First-principles data

Formula  Symmetry  System  measured  Method  Remark  Result
monoclinic Ni₅Pt₃Ge₃Si₅  Cm  at 6 gigapascals  -  HSE06  -  cell volume per atom 13.1 Å³ per atom
orthorhombic AlGa₆PSb₆  Imm2  -  -  r2SCAN  -  length of lattice vector a 4.269 Å; unit cell dimension b 29.92 Å; cell parameter along the c axis 6.027 Å; density 5.207 g/cm^3; average distance from each atom to its closest neighbor 2.572 Å
cubic Ag₃AsO₄  P4̄3n  at 6 gigapascals  Ag3AsO4 (P-43n) at ambient pressure: volume = 14.31 Å³/atom (diffraction)  PET-MAD-S 1.6 (machine-learned potential)  -  cell volume per atom 13.7 Å³ per atom
orthorhombic AlMn₃Ta₂  Cmmm  under biaxial strain of +2.4% in the (001) plane  -  SCAN+rVV10  -  average DOS within approximately ±0.2 eV of the Fermi level 0.476 states/eV per atom; degree of spin polarisation around EF -80.55 %; largest local spin magnetic moment μ_spin 1.121 μ_B
tetragonal Cu₂IrCoHf₂Sc₂  P4̄m2  under biaxial strain of +1.5% in the (100) plane  -  PBEsol  -  average DOS within approximately ±0.2 eV of the Fermi level 0.742 states/eV per atom; E_strain 4.894 meV atom⁻¹; direction-averaged in-plane stress σip (positive for tension) 3.220 GPa
tetragonal Ni₂Pt₂Pd₃Mn₃  P4mm  -  -  TM  -  degree of spin polarisation around EF -10.62 %; largest local spin magnetic moment μ_spin 3.806 μ_B
Cs4KCuO2Te  P4/mmm  -  -  HSE06  -  calculated Eg (direct) 2.035 eV
tetragonal PdV₇  I4/mmm  -  -  SCAN+rVV10  -  average DOS within approximately ±0.2 eV of the Fermi level 0.817 states/eV per atom
orthorhombic W₅NbAl₂  Cmmm  -  -  PBEsol  -  average DOS within approximately ±0.4 eV of the Fermi level 0.753 states/eV per atom; polycrystalline shear modulus in the Voigt-Reuss-Hill approximation 79.18 GPa; E_VRH 214.0 GPa; Poisson's ratio (Hill) 0.351; isotropic aggregate VP 4.938 km s⁻¹; speed of sound (shear waves, polycrystal) 2.364 km s⁻¹
monoclinic Ga₄NP₂As  Cm  -3% strain applied along the [001] axis  -  SOGGA  -  cell volume per atom 17.7 Å³ per atom
monoclinic BaSb₃  P2₁/c  at 6 gigapascals  -  r2SCAN  -  density 6.986 g/cm^3; average distance from each atom to its closest neighbor 2.991 Å; minimum first-shell coordination distance d_min of Ba 3.379 Å; maximum first-shell bond length around barium 3.598 Å; relative change in volume ΔV/V0 -20.08 %
hexagonal MnSe  P6₃mc  -  -  PBEsol+SOC  not the ground state  largest local spin magnetic moment μ_spin 4.385 μ_B; maximum absolute local orbital moment 0.009 μ_B
TiC  Cmmm  -  TiC (Fm-3m): volume = 10.13 Å³/atom (diffraction)  SCAN+rVV10  -  cell volume per atom 10.6 Å³ per atom
tetragonal CdCoRhTa  I4̄m2  at the lattice parameters of TaRhCoZn  -  PBEsol  -  average DOS within approximately ±0.2 eV of the Fermi level 0.380 states/eV per atom; mean Fermi velocity ⟨vF⟩ 5.125 10⁵ m/s; largest local spin magnetic moment μ_spin 0.000 μ_B
triclinic C₁₀H₆Cl₂N₂S₂  P1̄  -  -  optB88-vdW  -  calculated Eg (direct) 2.394 eV
hexagonal NbLiO₂  P6₃/mmc  -1.5% strain applied along the [11̄00] axis  -  PBEsol+DMFT  -  highest long-lived on-site d-electron moment in the paramagnetic (PM) phase 0.036 μ_B; largest instantaneous d-shell magnetic moment 1.510 μ_B